First-principles data

Task: estimate the r2SCAN+D3(BJ) result for a neutral O vacancy in BiBa7Sb2O2 [I4/mmm, no. 139] (24-atom cell).
Answer: electronic density of states near the Fermi level (within about 0.4 eV) 0.659 states/eV per atom

Task: estimate the HSE06 result for FrNiBr3 [P63/mmc].
Answer: theoretical max. energy gap near EF 3.450 eV, theoretical HOMO-LUMO energy gap ΔEHL 3.450 eV and largest local spin magnetic moment μ_spin 1.643 μ_B

Task: estimate the PET-OMat-S (machine-learned potential) result for the (110) surface of TaFe4Al3 [P4/mmm] (8.3 Å film).
Answer: specific surface energy 2.0 J/m^2

Task: estimate the r2SCAN+D3(BJ)-ATM result for the (100) surface plane of PdMgSr [Pnma, no. 62] (11.3 Å film).
Answer: specific surface energy 1.0 J/m^2

Task: estimate the HSE06 result for the (10-11) surface plane of Lu2O3 [R-3c, no. 167] (9.2 Å film).
Answer: theoretical band-gap energy 4.1 eV
When bulk Lu2O3 (Ia-3) is measured, the band gap is 5.5 eV (optical edge).

Q: What does r²SCAN give for Ni replacing Mn in FeMn2V3 [P4/mmm, no. 123] (1 in 8) (remark: doubtful)?
A: The spin polarisation near the Fermi level is 7.16 %, the net spin magnetic moment per cell is 3.134 μ_B and the largest local spin magnetic moment μ_spin is 2.936 μ_B.

Task: estimate the r2SCAN+SOC result for the (100) surface plane of Ag2GeTe3 [Imm2, no. 44] (8.9 Å film).
Answer: valence band maximum below the vacuum level 5.0 eV

Q: What does MACE-MPA-0 (machine-learned potential) give for Cu2Hf [P6/mmm, no. 191]?
A: The E_f is -0.1 eV atom⁻¹.

Task: estimate the MS-B86bl result for Y replacing Nb in B-Nb2O5 (1 in 8) (remark: doubtful: it includes the strain energy of another functional's geometry).
Answer: substitutional energy 2.5 eV

Task: estimate the r2SCAN+SOC result for a neutral Hf vacancy (next to 1 C and 5 N) in Hf5CN4 [I4/mmm, no. 139] (50-atom cell).
Answer: electronic density of states near the Fermi level (within about 0.4 eV) 0.233 states/eV per atom

Task: estimate the BEEF-vdW result for Zr replacing Sr (next to 7 Zn) in ordered SrMg0.25Zn0.75 [Pmm2, no. 25] (1 in 16).
Answer: electronic density of states near the Fermi level (within about 0.4 eV) 0.941 states/eV per atom

Q: What does DD-RSH-CAM give for LiNaPo [P4/nmm, no. 129]?
A: The theoretical max. energy gap near EF is 2.335 eV and the theoretical HOMO-LUMO energy gap ΔEHL is 2.335 eV.

Q: What does r²SCAN give for the (001) surface of YPdAl [Pnma] (11.5 Å film)?
A: The electronic density of states near the Fermi level (within about 0.2 eV) is 0.651 states/eV per atom.

Task: estimate the vdW-DF3-opt2 result for the (101) surface of Sc3Ir2Sn [P4/mmm] (9.0 Å film).
Answer: electron work function 3.9 eV

Q: What does OFR2 give for a neutral vanadium antisite on the Ti site in VTi2C [P63/mmc, no. 194] (32-atom cell) (remark: doubtful: the cells may differ in a second way, such as a distortion that only some of them made, so their differences needn't come from the stated change)?
A: The electronic density of states near the Fermi level (within about 0.4 eV) is 0.973 states/eV per atom.

Task: estimate the MVS result for the (110) surface plane of InCoRhSc [F-43m, no. 216] (11.0 Å film).
Answer: theoretical band-gap energy 0.0 eV

Task: estimate the r²SCAN result for BiHg4Ba4K4Sb3 [P-43m, no. 215].
Answer: mean atomic volume 36 Å³ per atom

Task: estimate the WC result for Te replacing Sb in ZnLaSbS [R-3m, no. 166] (1 in 8) (remark: doubtful: it includes the strain energy of another functional's geometry).
Answer: substitutional energy -0.4 eV

Q: What does r2SCAN+D4 give for CuSbF6 [P-31c, no. 163]?
A: The electronic density of states near the Fermi level (within about 0.4 eV) is 0.553 states/eV per atom.

Q: What does optB88-vdW give for the (0001) surface plane of Zr3N2 [R-3c, no. 167] (10.4 Å film) (remark: doubtful: it includes the strain energy of another functional's geometry)?
A: The specific surface energy is 2.7 J/m^2.

Q: What does TASK give for the (110) surface plane of ReK3H6 [Fm-3m, no. 225] (9.0 Å film)?
A: The valence band maximum below the vacuum level is 1.1 eV.

Task: estimate the HSE06 result for Ca2LaNi [P4mm] (remark: doubtful: it includes the strain energy of another functional's geometry).
Answer: E_f -0.1 eV atom⁻¹

Task: estimate the HSE12s result for LiMn3Pt4Sn4 [P-43m].
Answer: mean atomic volume 20 Å³ per atom

Task: estimate the r²SCAN result for the (101) surface plane of Cu4NiIr [P4/mmm, no. 123] (10.1 Å film).
Answer: specific surface energy 2.0 J/m^2

Q: What does PET-OMAD-S (machine-learned potential) give for W replacing Nb (site 2 of 2) in Nb2TaN3 [Imm2, no. 44] (1 in 8)?
A: The substitutional energy is 1.7 eV.

Q: What does r2SCAN+SOC give for the (001) surface plane of Zn2PdBa [Cmcm, no. 63] (3.8 Å film) (remark: doubtful: it includes the strain energy of another functional's geometry)?
A: The specific surface energy is 0.7 J/m^2.

Q: What does LDA give for a neutral Cu vacancy in CuAg7 [Cmmm, no. 65] (32-atom cell)?
A: The electronic density of states near the Fermi level (within about 0.4 eV) is 0.260 states/eV per atom.

Q: What does r²SCAN give for the (10-10) surface plane of PbCuY [P63mc, no. 186] (11.8 Å film)?
A: The electron work function is 4.4 eV.

Task: estimate the MACE-MPA-0 (machine-learned potential) result for the (001) surface plane of SnNi2As [Pmmn, no. 59] (19.5 Å film).
Answer: specific surface energy 0.9 J/m^2

Task: estimate the r²SCAN result for a neutral Rb vacancy in MgRbBO3 [P213, no. 198] (24-atom cell).
Answer: average outward displacement of the defect's nearest neighbors 0.058 Å and maximum host-atom displacement 0.193 Å

Q: What does r2SCAN+D3(BJ)+SOC give for an atomically thin sheet of MgI2 [P3m1, no. 156] (1 layer)?
A: The conduction band minimum below the vacuum level is 2.4 eV.

Task: estimate the BEEF-vdW result for a neutral In vacancy (next to 3 As and 1 Sb) in AlInAsSb [Cm, no. 8] (32-atom cell, from the pure elements) (remark: doubtful: it includes the strain energy of another functional's geometry).
Answer: defect formation energy 2.1 eV